Calculated properties

In experiments on Ca3WO6 (P21/c), a = 5.54, b = 5.79 Å (powder XRD, on the paper's own axes). PBE gives double perovskite Ca₃WO₆ a length of lattice vector a of 5.569 angstrom, a cell length b of 5.851 angstrom, a unit-cell parameter c of 9.789 angstrom and a lattice parameter β of 124.47 °.

In experiments on Sc5Si3 (P63/mcm), a = 7.861, c = 5.812 Å (Mn5Si3 type). r2SCAN predicts that Sc5Si3 [P63/mcm] has a length of lattice vector a of 7.890 angstrom and a unit-cell parameter c of 5.839 angstrom.